{"compound": "MoO₅Te", "space_group": "Cc, no. 9", "method": "r2SCAN shifted to the HSE06 gap", "refractive index at long wavelengths": 2.28, "electronic permittivity": 5.22, "refractive index at 589 nm": 2.40, "birefringence at long wavelengths": 0.248, "birefringence at 589 nm": 0.274, "Abbe number": 14}
{"compound": "Ra2ScPuO6", "space_group": "Fm-3m", "method": "r2SCAN+U", "electrons per atom (filled shells, Sc 3d)": 1.2, "band centre from the valence band top (filled shells, Sc 3d) [eV]": -2.54, "electrons per atom (filled shells, Pu 6d)": 1.7, "band centre from the valence band top (filled shells, Pu 6d) [eV]": -3.16, "electrons per atom (filled shells, Pu 5f)": 4.6, "band centre from the valence band top (filled shells, Pu 5f) [eV]": -1.67}
{"compound": "CuRhY₂", "space_group": "P2₁/m, no. 11", "method": "r²SCAN", "permittivity at 633 nm (ε1)": -0.07, "permittivity at 633 nm (ε2)": 18}
{"compound": "CuO₆Ta₂", "space_group": "Pmmm, no. 47", "method": "r2SCAN+U", "volume [Å³/atom]": 12}
{"compound": "HfIn₃NiRh₂Zr₂", "space_group": "Amm2, no. 38", "method": "r²SCAN", "permittivity at 633 nm (ε1)": 7.1, "permittivity at 633 nm (ε2)": 23}
{"compound": "GaLiOS", "space_group": "Pmc2₁, no. 26", "method": "r²SCAN", "electrons per atom (filled shells, Ga 4s)": 0.7, "band centre from the valence band top (filled shells, Ga 4s) [eV]": -6.32, "electrons per atom (filled shells, Ga 4p)": 1.2, "band centre from the valence band top (filled shells, Ga 4p) [eV]": -4.47, "electrons per atom (filled shells, O 2p)": 5.1, "band centre from the valence band top (filled shells, O 2p) [eV]": -2.75}
{"compound": "CaLa₂Mg₉", "space_group": "R3̄m, no. 166", "method": "r²SCAN", "wavelength (dip in reflectance) [nm]": 520, "reflectance (dip in reflectance) [%]": 63}
{"compound": "B₂BaMnO₆", "space_group": "R3̄, no. 148", "method": "r2SCAN+U", "electrons per atom (filled shells, O 2p)": 5.0, "band centre from the valence band top (filled shells, O 2p) [eV]": -2.76}
{"compound": "Mg₁₁Y₃", "space_group": "Immm, no. 71", "method": "r²SCAN", "states at the Fermi level per eV per atom of its element (Y 4d)": 1.62}
{"compound": "Ba₆H₂₆Mg₇", "space_group": "Immm, no. 71", "method": "r²SCAN", "bulk modulus [GPa]": 40}
{"compound": "Ir₂Sb₂TaY", "space_group": "Pmn2₁, no. 31", "method": "HSE06", "computed band gap [eV]": 1.4}
{"compound": "NaW2O5(AsO4)", "space_group": "P212121", "method": "r²SCAN", "distance to the next valence band [eV]": 0.00}
{"compound": "Fe₅Pt", "space_group": "Cmmm, no. 65", "method": "r²SCAN", "sizes of spin moments (with spin-orbit coupling, Fe) [μB]": 2.95, "sizes of spin moments (with spin-orbit coupling, Pt) [μB]": 0.57, "net spin moment (with spin-orbit coupling) [μB per formula unit]": 14.67}
{"compound": "Pd6Ag5Au", "space_group": "C2/m", "method": "r²SCAN", "mean Bader charge (Pd) [e]": -0.09, "mean Bader charge (Ag) [e]": 0.15, "mean Bader charge (Au) [e]": -0.20}
{"compound": "ClHgTe", "space_group": "C2/m, no. 12", "method": "r2SCAN+rVV10 shifted to the HSE06 gap", "refractive index at long wavelengths": 2.71, "electronic permittivity": 7.35, "refractive index at 589 nm": 3.07, "birefringence at long wavelengths": 0.718, "birefringence at 589 nm": 1.026, "onset of direct absorption at 1 per μm [eV]": 1.56}
{"compound": "In₂MgO₄", "space_group": "Imma, no. 74", "method": "HSE06", "computed band gap [eV]": 3.0}
{"compound": "AsHfSbTi", "space_group": "P3̄m1, no. 164", "method": "r²SCAN", "formation energy [eV/atom]": -0.9}
{"compound": "AgBr₂I", "space_group": "C2/m, no. 12", "method": "r2SCAN+rVV10", "electron mass (at 15° from [101]) [m_e]": 0.12, "electron mass (along b) [m_e]": 1.2, "electron mass (at 20° from [10−1]) [m_e]": 2.6}
{"compound": "MgRh₂Sc", "space_group": "P4/mmm, no. 123", "method": "r²SCAN", "mean Bader basin volume (Sc) [Å³]": 9.8, "mean Bader basin volume (Mg) [Å³]": 5.2, "mean Bader basin volume (Rh) [Å³]": 23.6}
{"compound": "AuZn₁₅", "space_group": "P6̄m2, no. 187", "method": "r²SCAN", "absorption of a small sphere in water (400 to 700 nm) [μm²/μm³]": 5.0, "absorption of a small sphere in water (700 to 1350 nm) [μm²/μm³]": 2.7}
{"compound": "Ir₂NiPt", "space_group": "Pmm2, no. 25", "method": "r²SCAN", "states at the Fermi level per eV per atom of its element (Ni 3d)": 1.39, "states at the Fermi level per eV per atom of its element (Ir 5d)": 1.13, "states at the Fermi level per eV per atom of its element (Pt 5d)": 0.77}
{"compound": "CaCm₂H₈", "space_group": "Immm, no. 71", "method": "r²SCAN", "largest spin moment within a sphere [μB]": 6.28}
{"compound": "CaAl2S4", "space_group": "Pnma", "method": "r²SCAN", "electrons per atom (filled shells, Al 3p)": 1.6, "electrons per atom (filled shells, S 3p)": 4.9, "band centre from the valence band top (filled shells, S 3p) [eV]": -1.99}
{"compound": "GeHgSe₄Tl₂", "space_group": "I4̄2m, no. 121", "method": "r2SCAN+rVV10", "computed least direct gap [eV]": 0.96, "computed band gap with spin-orbit coupling [eV]": 0.73, "lab value": "band gap = 1.28 eV (tetragonal I-42m, 300 K, optical absorption)"}